According to B3LYP, NaLiC2 (space group Imm2) (+3% biaxial strain in the (010) plane, other dimensions held) has a calculated minimum direct energy gap of 5.328 eV.
At the PET-OMat-S (machine-learned potential) level, α-germanium(II) telluride shows a cell volume per atom of 28.3 Å³ per atom. Measurements on GeTe (Fm-3m) find a volume of 26.81 Å³/atom (diffraction).
At the GGA-PBE level, Na$_{5}$In$_{3}$O$_{4}$ (space group Fmmm) shows a calculated density of 4.041 g/cc, an avg. NN distance r$_{NN}$ of 2.312 Å, a lattice parameter a of 9.406 Å, a unit-cell edge length b of 9.489 Å, a c-axis length of 9.639 Å and an average nearest-neighbor distance at the 2-coordinate Na site of 2.394 Å.
At the GGA-PBE level, barium yttrium niobate (space group Fm$\bar{3}$m) shows a cell volume per atom of 15.4 Å³ per atom. Measurements on Ba2YNbO6 (Fm-3m) find a volume of 14.99 Å³/atom (diffraction).
According to GGA-PBEsol, Nb$_{2}$ScYO$_{8}$ (space group P2) (under biaxial strain of -0.75% in the (001) plane) has a lattice parameter a of 4.969 Å, a unit-cell edge length b of 5.357 Å, a c-axis length of 5.177 Å, a calculated density of 5.417 g/cc, an avg. NN distance r$_{NN}$ of 1.949 Å and a shortest bond length from Y to its first coordination sphere of 2.245 Å.
According to MACE-MPA-0 (machine-learned potential), ordered W$_{0.5}$Mo$_{0.5}$N (space group Pmm2) (under biaxial strain of -1% in the (100) plane) has a cell volume per atom of 9.7 Å³ per atom.
At the rVV10 level, WMo3Te8 (space group Imm2) (-2.4% biaxial strain in the (010) plane) shows a lattice parameter a of 3.512 Å, a unit-cell edge length b of 28.85 Å, a c-axis length of 6.084 Å, a calculated density of 8.040 g/cc, an avg. NN distance r$_{NN}$ of 2.750 Å and a shortest bond length from W to its first coordination sphere of 2.752 Å.
At the GGA-PBEsol level, nickel tungsten oxide (space group P2/c) (+0.75% [001] uniaxial strain) shows a maximum local spin moment of 1.540 Bohr magnetons, an elastic strain energy of 0.391 meV per atom and a uniaxial stress (+ tensile, − compressive) of 1.783 GPa. When NiWO4 (P2/c) is measured, the ordered moment is 2.25 μB (for Ni, by neutron diffraction, on a single crystal).
At the PET-OMAD-S (machine-learned potential) level, Au$_{8}$S (space group F$\bar{4}$3m) shows a softest optical mode frequency at q = 0 (negative if unstable) of -41.42 cm⁻¹.
At the GGA-PBEsol level, Hf$_{3}$CaBa$_{2}$O$_{9}$ (space group P$\bar{3}$m1) shows an electron band mass of 0.47 m₀.
According to PET-OMat-S (machine-learned potential), MoLi$_{4}$O$_{4}$ (space group I4/m) has a C$_{44}$ of 25.91 GPa, a ν$_{H}$ of 0.302, a longitudinal sound velocity v$_{l}$ (polycrystalline) of 6.050 km s⁻¹, a S-wave velocity of the polycrystalline material of 3.223 km s⁻¹ and a Debye characteristic temperature from elastic data of 487.6 K.
At the GGA-PBEsol level, HfZr5N6 (space group C2/m) (-1% biaxial strain in the (100) plane) shows a longest Zr bond length in the first coordination shell of 2.295 Å and a lattice strain perpendicular to the (100) planes of 0.617 %.